Simulation summary

Compound; Symmetry; Functional; Volume [Å^3/atom]; experiment
NaNbN2; R-3m; r2SCAN meta-GGA; 11.9; -
Cu2SiS3; Cmc21; HSE06 hybrid DFT; 17.9; -
MgI2O6; P3; r²SCAN+rVV10; 13.9; -
ε-TiO; -; r²SCAN+rVV10; 10.2; TiO (Fm-3m): volume = 9.89 Å³/atom (diffraction)
Zn3Zr3N; Fd-3m; DFT (PBEsol); 15.4; -
MgY2Te4; Fd-3m; r2SCAN meta-GGA; 35.2; -
cinnabar (HgS); P3221; r²SCAN+rVV10; 23.8; volume = 23.55 Å³/atom (diffraction)
LaB2O4F; Pbca; r2SCAN meta-GGA; 12.0; -
Sn3Zr12CuO32; I-43m; r2SCAN meta-GGA; 11.2; -
Ti4Nb3Al9; P4/mmm; r2SCAN meta-GGA; 16.2; -
Ni4Nb; Imma; r2SCAN meta-GGA; 11.8; -
HgCu2SiS4; I-42m; r²SCAN+rVV10; 18.9; -
spinel Fe2CdO4; Fd-3m; HSE06 hybrid DFT; 11.8; -
InSbSe3; Cmc21; r²SCAN+rVV10; 26.8; -
Zn31GeO16S16; C2; r²SCANh; 15.3; -
Ni2Mn3O8; C2/m; r²SCAN+U; 10.0; -
Bi2CaS4; R-3m; HSE06+D3; 24.1; -
V2AgTlO6; C2/c; HSE06 hybrid DFT; 16.3; volume = 15.63 Å³/atom (diffraction)
NbBa3As3O; Pnma; HSE06 hybrid DFT; 32.0; -
MnAu3Br6O18; P-1; r2SCAN meta-GGA; 16.0; -
ReTaSi; P-62m; r²SCAN+rVV10; 14.6; -
Ag16Ca7TlSe16; P-3m1; r²SCANh; 23.3; -
IrYGe2; Immm; r2SCAN meta-GGA; 18.9; -
ordered InAs0.875P0.125; F-43m; r²SCAN+rVV10; 27.8; -